DFT results

r2SCAN+rVV10 predicts that HGaO2 in #198 has a calculated energy band gap of 3.41 eV. In the lab, HGaO2 (Pnma) shows a band gap of 4.9 eV (nanostructure, UV-vis absorption).

AM05 gives CSi15 in #38 a calculated energy band gap of 0.00 eV.

PBEsol0 predicts that ScAsO4 in #82 has a calculated energy band gap of 7.30 eV.

HSE06@PBE gives wurtzite ZnS (biaxially strained by -1.2% in the (11-20) plane) a calculated energy band gap of 3.27 eV. In the lab, unstrained ZnS (2H, P63mc) shows a band gap of 3.91 eV (2 K, gap at Gamma).

PBE predicts that cinnabar CdTe in #152 (using the HgTe cell parameters) has a calculated energy band gap of 0.28 eV. Measurements on unstrained CdTe (cubic, F-43m) find a band gap of 1.44 eV (direct).

GW (G₀W₀@PBE) gives PbSrSiGeO6 in #47 a calculated energy band gap of 2.43 eV.

PBEsol gives RbAgI2 (rubidium silver iodide) in #164 a calculated energy band gap of 2.09 eV.

HSE06@PBE gives InAlSb2 (indium aluminum antimonide) in #160 (pressurized to 1.5 GPa) a calculated energy band gap of 1.01 eV.

PBE+D3(BJ) predicts that SnHfSSe3 in P3m1 has a calculated energy band gap of 0.48 eV.

PBE0@PBE predicts that Zr2HfGeO8 in #38 (pressurized to 6 GPa) has a calculated energy band gap of 5.09 eV.

PBE gives HfPtSe4 (hafnium platinum selenide) in #10 (pressurized to 4 GPa) a calculated energy band gap of 0.00 eV.

PBEsol predicts that BaSrHf2O6 (barium strontium hafnium oxide) in #123 (biaxially strained by +0.8% in the (110) plane) has a calculated energy band gap of 3.49 eV.

PBEsol predicts that W7Mo intermetallic in #115 (+1.6% strain applied along the [001] axis) has a calculated energy band gap of 0.00 eV.

HSE06@PBE predicts that zinc-blende AlAs in F-43m (-1% uniaxial strain along [111]) has a calculated energy band gap of 2.07 eV. Experiment gives unstrained AlAs (F-43m) a band gap of 2.16 eV (298 K).

r2SCAN+rVV10 predicts that B2 AlIr in #221 has a calculated energy band gap of 0.00 eV.

PBE predicts that MnFeB8 in P2/m (-1% uniaxial strain along [001]) has a calculated energy band gap of 0.00 eV.